According to AM05, ordered Ir2PdIn0.5Ga2.5 in I4/mmm has a calculated band-gap energy of 0.00 eV.

According to r2SCAN, AlCl6Cs2Rb in Fm-3m has a mean clamped-ion dielectric constant of 2.545, a n_avg (long-wavelength limit, mean over directions) of 1.595 and a birefringence (ne − no) of 0.000.

According to PBE0, tetragonal zircon BiO4V (+0.8% uniaxial strain along [100]) has a cell volume per atom of 14.3 Å3/atom. As measured, unstrained BiO4V (I41/amd) has a volume of 14.63 Å³/atom (diffraction).

At the rev-vdW-DF2 level, Ag3CaGa2 in Cmmm shows a cell volume per atom of 19.9 Å3/atom.